- Y6RhZn in C2/m, Ag substituting for Zn, 1 in 4: r²SCAN substitution energy E_sub 0.24 eV
- Cu2HgSSe3Sn in Cm, monoclinic: MACE-MPA-0 (machine-learned potential) formation energy from the elements -0.29 eV per atom
- Y5AsSb4 in I4/mmm, (110) surface, 12.1 Å film: DFT-LDA electronic density of states near the Fermi level (within about 0.2 eV) 0.125 states/eV per atom
- N7Nb4Zr3 in Cm, monoclinic, neutral Va_Zr (site 1 of 3), 42 atoms per supercell: vdW-DF-cx electronic density of states near the Fermi level (within about 0.4 eV) 0.258 states/eV per atom
- Al4CaO10Sr3 in P1, triclinic: SevenNet-0 (machine-learned potential) (remark: doubtful: the cell and its end members may not have kept one structure) energy of mixing ΔE_mix (reference states: Ca2Al2O5 and Sr2Al2O5, both in space group Ima2) 0.561 meV/atom
- NiSnO3 (nickel(II) stannate) in R3c, rhombohedral, Fe_Ni, 1/8 substitution: r²SCAN substitution energy E_sub 0.16 eV
- Al2MnWO8 in Cmmm, neutral Mn-on-Al antisite, 48-atom cell: r2SCAN+rVV10 total spin moment per cell 16 μ_B, maximum site-projected spin moment 3.180 μ_B
- GaI2 (digallium tetraiodide) in C2, monoclinic, (100) surface, 20.6 Å thick film: r2SCAN+rVV10 surface formation energy 0.14 J/m^2
- AgGaSc in P31m, trigonal, Au_Ag (next to 3 Ga and 6 Sc), 1/9 substitution: r2SCAN+SOC (remark: doubtful: it includes the strain energy of another functional's geometry) substitution energy E_sub -1.32 eV
- MnPt3Sb8 in R-3, rhombohedral: GGA-PBEsol (remark: not the ground state) single-crystal elastic constant C13 74.55 GPa, single-crystal elastic constant C33 155.2 GPa, single-crystal elastic constant C44 57.93 GPa, maximum site-projected spin moment 2.801 μ_B, Voigt-Reuss-Hill Poisson ratio ν_VRH 0.291, speed of sound (longitudinal, polycrystalline) 4.077 km/s
- Ag5MgY2 in I4/mmm, tetragonal, neutral Va_Ag (next to 8 Ag, 2 Mg and 4 Y), 32-atom supercell, elemental reference states: GGA-PBEsol formation energy E_f 1.02 eV
- Hf3N8Zr5 in P-1, triclinic, C_N (site 2 of 4), 1/16 substitution: HSE (remark: doubtful: it includes the strain energy of another functional's geometry) substitution energy E_sub 1.17 eV
- Nb3Rh in Pm-3n, cubic: HSE cell volume per atom 16.8 Å3/atom [experimental value: volume = 16.73 Å³/atom (diffraction)]
- Fe3Ga in Pm-3n, cubic, Si_Ga, 1/8 substitution: PBEsol+DMFT largest persistent d-electron local moment in the paramagnet 1.510 μ_B, maximum short-time (τ = 0) d-shell moment 2.211 μ_B
- CaCu2NaS4Y in P-42m, tetragonal: r²SCAN cell volume per atom 23.6 Å3/atom
- CdHg2S6Zn3 in P3m1, trigonal, neutral Cd_i, 48 atoms per supercell: r2SCAN+D3(BJ) calculated largest spacing between adjacent energy levels near the Fermi level 0.436 eV, calculated electronic gap between occupied and empty levels 0.436 eV
- hexagonal lanthanum sesquioxide: PBEsol+D3 cell volume per atom 15.8 Å3/atom [experimental value: La2O3 (Ia-3): volume = 18.62 Å³/atom (diffraction)]
- La2Ni2Ga in Cmmm, (100) surface, 9.8 Å film: r2SCAN+SOC electronic density of states near the Fermi level (within about 0.2 eV) 0.743 states/eV per atom
- RuV5 in Cmmm, orthorhombic: LAK electronic density of states near the Fermi level (within about 0.4 eV) 0.988 states/eV per atom
- Y3GaCu4O8 in C2/m: SevenNet-l3i5 (machine-learned potential) bulk elastic modulus 114 GPa
- Ga5HfMg2 in I4/mmm, tetragonal, (100) surface, 8.0 Å thick film: HISS electronic density of states near the Fermi level (within about 0.2 eV) 0.398 states/eV per atom
- CN4Nb3V2 in P3m1, trigonal: r²SCAN lattice parameter a 2.897 Å, unit-cell parameter c 13.89 Å
- Pt2S8Se2Sn3 in P3m1, trigonal, neutral Va_S (site 4 of 8), 60-atom supercell, elemental reference states: rev-vdW-DF2 (remark: doubtful: it includes the strain energy of another functional's geometry) formation energy E_f 2.32 eV
- CuHfP2 in P4/nmm, tetragonal, (100) surface, 10.6 Å thick film: GGA-PBEsol electronic density of states near the Fermi level (within about 0.2 eV) 0.354 states/eV per atom